| compound | space group | measured | functional | remark | calculated energy band gap [eV] |
|---|---|---|---|---|---|
| Bi1 C7 S8 Y16 | P-1 | - | HSE06 hybrid DFT | - | 0.00 |
| Al16 Ba7 O32 Pt1 | P1 | - | r2SCAN0 | - | 4.25 |
| ordered GaSb0.125As0.875 | F-43m | - | HSE06 hybrid DFT | - | 0.86 |
| Se4 Sn1 Zr1 | P2/m | - | HSE06 hybrid DFT | - | 0.00 |
| Ge3 O9 Sc2 | P63/mcm | - | r2SCAN meta-GGA | - | 3.80 |
| BNGS (Ba3Ga3NbSi2O14) | P321 | - | r2SCAN meta-GGA | - | 4.07 |
| ordered Mg0.5Zn0.5S | Pmn21 | - | r2SCAN+rVV10 | - | 3.27 |
| As2 Ca2 Cd1 | Cm | band gap 1.0 eV (UV/vis absorption) | r2SCAN+rVV10 | - | 1.16 |
| Ca1 Cr1 La1 Mo1 O6 | Pc | - | r2SCAN+U | - | 1.32 |
| Ba8 La15 O32 W1 | R-3m | - | HSE06 hybrid DFT | - | 1.39 |
| palladium selenate (PdSeO4) | C2/c | - | r2SCAN meta-GGA | - | 1.68 |
| Bi1 Br32 Ga8 Ge3 | C2/m | - | HSE06 hybrid DFT | - | 1.54 |
| Ag1 Cd2 Ga1 Se4 | Cm | Ag1 Cd2 Ga1 Se4 (phase not stated): band gap 1.74 eV (77 K, approximate value) | HSE06+D3 | - | 0.71 |
| Se1 Te1 Zr1 | P21/m | - | HSE06 hybrid DFT | without spin-orbit coupling | 0.15 |
| C5 Nb3 Ti2 | Immm | - | r2SCAN meta-GGA | - | 0.00 |
| Ca24Ti3GeO32 | Pm-3m | - | r2SCANh | - | 4.96 |
| Cl16 K8 Pb3 Sn1 | C2/m | - | G0W0 with spin-orbit coupling | - | 4.87 |
| CrRu3 | P63/mmc | - | r2SCAN meta-GGA | - | 0.00 |
| Cs10As2S8ICl3 | Cm | - | HSEsol | - | 3.43 |
| Mo1 Nb2 O8 | P1 | - | HSE06 hybrid DFT | - | 3.48 |
| Be1 Cd3 Te4 | P-43m | - | evGW0 | - | 2.49 |
| CdGa4Sb4Se | R3m | - | HSE06 hybrid DFT | - | 0.80 |
| copper vanadium selenide (Cu3VSe4) | P-43m | - | HSE06 hybrid DFT | - | 1.72 |
| Br4 Li1 Te1 | Cccm | - | HSE06 hybrid DFT | - | 0.00 |
| Hf2 Hg1 N1 | Cmcm | - | DFT-LDA | - | 0.00 |
| K2 O11 Ta4 | R-3c | - | HSE06 hybrid DFT | - | 4.89 |
| B2 Ca1 Ga2 O7 | R32 | - | HSE06 hybrid DFT | - | 5.76 |
| Ag2 Ge1 Mg1 S4 | I-4 | - | HSE06 hybrid DFT | - | 2.45 |
| I4 Na1 Sb1 | C2/m | - | G0W0 with spin-orbit coupling | - | 2.32 |
| Be1 Cu2 Ge1 Se4 | I-42m | - | HSE06+D3 | - | 0.89 |
| Sr2Cu2CoO2S2 | I4/mmm | - | HSE06 hybrid DFT | - | 2.73 |
| B2 Ga4 O9 | Pmn21 | B2 Ga4 O9 (C2/m): band gap 4.46 eV (powder, sol-gel synthesis) | HSE06 hybrid DFT | - | 4.91 |